Calculated properties

C$_4$F$_6$ (R$\bar{3}$m, No. 166)
functional: MACE-MPA-0+D3(BJ) (machine-learned potential)
remark: doubtful: it relaxed to a cell whose proportions differ from the given one's by over 8%
volume: 19 Å^3/atom

MgHf$_2$Ni$_4$Al (P$\bar{3}$m1, No. 164), -0.5% biaxial strain in the (10-10) plane
functional: r²SCAN
volume: 14 Å^3/atom

Pt2NiCu3 (C2/m)
functional: HSE06
volume: 13 Å^3/atom

Sn$_2$CdO$_2$I$_2$ (C2/m, No. 12)
functional: vdW-DF3-opt2
volume: 25 Å^3/atom

Sr2MgCd3 (Cm)
functional: PET-OMat-S (machine-learned potential)
volume: 30 Å^3/atom

Lu$_3$AlO$_6$ (Cmc2$_1$, No. 36), +2.4% biaxial strain in the (100) plane
functional: r²SCAN
volume: 13 Å^3/atom

TaVAl$_6$ (Cmmm, No. 65), +1% biaxial strain in the (010) plane
functional: r²SCAN
volume: 15 Å^3/atom

PdGe$_2$ (C2/m, No. 12)
functional: GGA-PBEsol
volume: 17 Å^3/atom

Y$_6$In$_3$O$_2$ (I4/mmm, No. 139)
functional: GGA-PBEsol
volume: 24 Å^3/atom

Al$_3$GaSe$_6$ (Cm, No. 8), -1.5% biaxial strain in the (001) plane
functional: HSE06
volume: 27 Å^3/atom

Pb$_2$H$_3$I (P$\bar{3}$m1, No. 164)
functional: LDA
volume: 18 Å^3/atom

KInS$_2$ (Pna2$_1$, No. 33), -1% biaxial strain in the (100) plane
functional: GGA-PBEsol
volume: 28 Å^3/atom
observed: unstrained KInS2 (C2/c): volume 27.91 Å³/atom (diffraction)

Co$_2$Pd$_3$Fe (Pmm2, No. 25), -1.5% uniaxial strain along [001]
functional: AM05
volume: 13 Å^3/atom

Sr$_3$Zn (P4/mmm, No. 123)
functional: vdW-DF2
volume: 43 Å^3/atom

Y$_2$ScAlN$_4$ (C2/m, No. 12), +1% uniaxial strain along [010]
functional: PET-MAD-S 1.6 (machine-learned potential)
volume: 12 Å^3/atom

Y2CuPtGa4Al8 (I4/mmm)
functional: GGA-PBEsol
volume: 18 Å^3/atom

EuOBr (P4/nmm), +1.6% uniaxial strain along [001]
functional: r2SCAN+D3(BJ)
volume: 21 Å^3/atom
observed: unstrained EuOBr (P4/nmm): volume 20.57 Å³/atom (diffraction)

Sc$_2$SbBi (R$\bar{3}$m, No. 166)
functional: r²SCAN
volume: 26 Å^3/atom

CaBeSbH (P3m1, No. 156)
functional: r2SCAN+SOC
volume: 17 Å^3/atom

stannite-type Cu$_2$CdGeTe$_4$, +1.2% biaxial strain in the (001) plane
functional: LDA
volume: 27 Å^3/atom

C15 PuNi2 (Fd-3m)
functional: rMS-RPBEl
volume: 14 Å^3/atom
observed: volume 15.29 Å³/atom (diffraction)

Sr2CuWO6 (I4/m)
functional: SevenNet-l3i5 (machine-learned potential)
volume: 13 Å^3/atom
observed: volume 12.32 Å³/atom (diffraction)

sodium aluminum tungstate (P$\bar{3}$m1, No. 164)
functional: HSE06
volume: 14 Å^3/atom

Ge$_2$SnSSe$_2$ (C2, No. 5)
functional: r²SCAN
volume: 24 Å^3/atom